* Mn2TiO5 in Cmcm: PBE+U magnetic moment 1.00 μB per atom
* pre-perovskite PbTiO3 in I4/m, -1% uniaxial strain along [110]: optB88-vdW hole mass (harmonic mean over directions) 1.397 m_e, energy relative to the unstrained cell 0.471 meV/atom, uniaxial stress, positive in tension -1.001 GPa
* triclinic RuSb$_4$ in P$\bar{1}$: PET-OMAD-S (machine-learned potential) (remark: without LO-TO splitting) highest zone-center phonon 223 cm⁻¹
* InAl3O6 in R-3, R3 order with 12% unlike pairs: GGA-PBEsol density 5.073 g/cm³, mean distance to the nearest neighbour 1.891 Å, lattice constant a 4.943 Å, lattice constant c 27.08 Å
* rhombohedral HfCaO$_2$ in R3m, lattice parameters set to SrHfO$_2$ values: GGA-PBEsol mean distance to the nearest neighbour 2.108 Å, mean distance from the Ca site to its 3 nearest neighbours 2.348 Å
* PdPt3Ge2Si2 in Pm, +2.4% biaxial strain in the (001) plane: GGA-PBE density of states within about 0.2 eV of the Fermi level 0.258 states/eV per atom, energy relative to the unstrained cell 10.98 meV/atom, mean in-plane stress, positive in tension 4.462 GPa
* monoclinic NiCo$_2$MnB$_2$ in Cm: LAK density of states within about 0.2 eV of the Fermi level 0.309 states/eV per atom, spin polarisation near the Fermi level -8.18 %, largest spin moment on one atom 3.327 μB
* hexagonal B$_2$NP in P$\bar{6}$m2: LDA hole mass (harmonic mean over directions) 0.097 m_e
* monoclinic InAlSc$_8$N$_{10}$ in P2/m, (001) plane strained biaxially by +1.5%: HSE (remark: doubtful: the step to a band edge, which was taken from another method's bands, may not hold here) theoretical smallest direct gap 1.361 eV
* hexagonal NbHfN$_2$ in P$\bar{6}$m2: r2SCAN+rVV10 density of states within about 0.2 eV of the Fermi level 0.329 states/eV per atom, mean Fermi velocity 4.743 10⁵ m/s
* rhombohedral ZnHgSTe in R3m: GGA-PBE lattice constant a 4.259 Å, lattice constant c 42.87 Å, density 6.298 g/cm³, mean distance to the nearest neighbour 2.570 Å, shortest distance from Te to its first shell of neighbours 2.666 Å, longest distance from Te to its first shell of neighbours 2.805 Å
* M'-YTaO4 in P2/c: GGA-PBE theoretical smallest direct gap 4.444 eV; vs expt.: YTaO4 (C2/c): band gap 5.0 eV (transmittance)
* hexagonal Ge$_3$Si in P6$_3$mc, (0001) plane strained biaxially by -0.8%: GFN1-xTB (tight binding) volume 23.5 Å³ per atom
* Sc2SeTe2 in R3m: PET-OMAD-S+D3(BJ) (machine-learned potential) bulk modulus 43 GPa
* monoclinic IrNiCl$_6$ in C2: PBE+D3(BJ) shortest distance from Cl to its first shell of neighbours 2.330 Å, longest distance from Cl to its first shell of neighbours 2.348 Å
* PbBr2, sheet, +2.4% biaxial strain in its plane: HSE06@PBE ionization energy 7.47 eV
* tetragonal PtHgSb in P4/nmm, pressurized to 1.5 GPa: r²SCAN (remark: doubtful) density of states within about 0.2 eV of the Fermi level 0.420 states/eV per atom
* tetragonal PtRuCo6C2 in P4/mmm: MACE-MPA-0 (machine-learned potential) formation energy 0.16 eV per atom
* Cs2RbInF6 in Fm-3m, -4.5% uniaxial strain along [111]: r2SCANh theoretical smallest direct gap 7.663 eV
* tetragonal SnO$_2$ in P4$_2$/mnm, lattice parameters set to TiO$_2$ values: HSE theoretical smallest direct gap 4.501 eV; vs expt.: SnO2 (P42/mnm): band gap 3.5 eV (n-type electrode)
* trigonal Cu$_2$LiAgTe$_2$ in P$\bar{3}$m1, lattice parameters set to NaLiCu$_2$Te$_2$ values: GGA-PBE density of states within about 0.2 eV of the Fermi level 0.110 states/eV per atom
* WMoSe3Te in P3m1, -1.5% uniaxial strain along [1-100]: HSE06@PBE theoretical band gap 0.96 eV
* hexagonal CdTe in P6$_4$22: optB88-vdW (remark: doubtful: the cell's symmetry or starting geometry may have kept it from a lower structure) volume 32.9 Å³ per atom; vs expt.: CdTe (F-43m): volume 34.01 Å³/atom (diffraction)
* rhombohedral BiCuNCl in R3m: HSE theoretical band gap 0.98 eV
* BAs, 2D form: HSEsol electron affinity 4.08 eV
* cubic NiLu$_4$Mg in F$\bar{4}$3m: GGA-PBE lattice constant a 13.32 Å; vs expt.: a = 13.367 Å (X-ray diffraction)
* Sb5AlAs6 in P-4m2, at 6 GPa: AM05 volume 26.3 Å³ per atom
* rhombohedral HgNa$_4$P$_2$ in R$\bar{3}$m: rev-vdW-DF2 theoretical band gap 0.84 eV
* trigonal ZrWSSe$_3$ in P3m1: GFN1-xTB (tight binding) (remark: doubtful: it relaxed to a cell whose proportions differ from the given one's by over 8%; without LO-TO splitting) highest zone-center phonon 336 cm⁻¹
* tetragonal Hg$_5$STe$_4$ in I4/mmm: GGA-PBE density of states within about 0.2 eV of the Fermi level 0.594 states/eV per atom
* TiNiGe in Pnma, at 9 GPa: r²SCAN volume 13.1 Å³ per atom
* rhombohedral Zn$_7$Se$_2$Te$_5$ in R3m: GGA-PBE formation energy -0.51 eV per atom